Within DD-r2SCANH, AgBC4N4 (P-43m) (+1.6% uniaxial strain along [001], other dimensions held) (remark: doubtful: the step to a band edge, which was taken from another method's bands, may not hold here) is found to have a computed bandgap of 8.68 eV.
Within PBEsol, wurtz-stannite Cu2ZnSiS4 is found to have a computed bandgap of 1.38 eV. Experiment gives Cu2ZnSiS4 (Pmn21) a band gap of 3.25 eV (orthorhombic, wurtzite-derived).
Within vdW-DF-C09, Na8Mo2N4SO3 (P1) (at 5 GPa) is found to have a computed bandgap of 2.40 eV.
Within PBEsol, K2LiScBr6 (I4/m) (+0.75% biaxial strain in the (001) plane) is found to have a computed bandgap of 3.11 eV.
Within N12, PbHg4S5 (I4/mmm) is found to have a computed bandgap of 0.00 eV.
Within LDA, CuGaOSe (P3m1) (at 5 GPa) is found to have a computed bandgap of 0.00 eV.
C32H34N2O2S2 (P-1) (at 3 GPa) was studied in HSE06+D3(BJ) (remark: doubtful: the cell isn't fully relaxed), where its computed bandgap equals 1.33 eV.
Within LAK, Ba2LuWO6 (P4/mmm) (+2% uniaxial strain along [100]) is found to have a computed bandgap of 0.00 eV.
Rb4BeAsP (R3m) was studied in WC, where its computed bandgap equals 0.85 eV.
Ga2Al4AsP5 (P3m1) was studied in BLYP, where its computed bandgap equals 1.64 eV.
Within HSE06, Ca2ScSbO6 (P4/mmm) is found to have a computed bandgap of 3.06 eV.
YZn2O6 (P-31m) was studied in TASK, where its computed bandgap equals 0.00 eV.
Within vdW-DF-C09, Pb5SnZnSe7 (R3m) (remark: doubtful: the gap is so narrow that the bands may be crossed or inverted) is found to have a computed bandgap of 0.08 eV.
CN6O (Pnma) was studied in rev-vdW-DF2, where its computed bandgap equals 3.47 eV.
Within HSE06, BaSr2CaTe4 (P2/m) is found to have a computed bandgap of 2.26 eV.
Within DD-r2SCANH, Cd3Zn2Se5 (I-4m2) is found to have a computed bandgap of 1.95 eV. Measurements on Cd0.6Zn0.4Se (alloy, hexagonal wurtzite, P63mc) find a band gap of 2.2 eV (film, 300 K, optical transmission).
Within r2SCANh, MgCd3SSe3 (P3m1) (-4.5% biaxial strain in the (0001) plane) is found to have a computed bandgap of 1.90 eV.
Within MS2, CaTi2O4 (Cmcm) is found to have a computed bandgap of 0.00 eV.
Within HSE06, InGaB2N4 (P3m1) is found to have a computed bandgap of 1.91 eV.
Within HSE06, CsTlTcFCl5 (P42mc) (remark: doubtful: the run may have ended in a false, metastable or unconverged electronic or spin state) is found to have a computed bandgap of 0.00 eV.
Within vdW-DF-cx, Zr3Ta4C7 (R3m) is found to have a computed bandgap of 0.00 eV.
GeSb2Se2Te2 (R-3m) (at 1 GPa) was studied in TPSS, where its computed bandgap equals 0.00 eV.
Within optB88-vdW, AlB2-type TaB2 (P6/mmm) is found to have a computed bandgap of 0.00 eV. As measured, it has a band gap of 0 eV (metallic, no gap).
Ga6PAs5 (C2) (+2% uniaxial strain along [100]) was studied in GLLB-SC, where its computed bandgap equals 1.03 eV.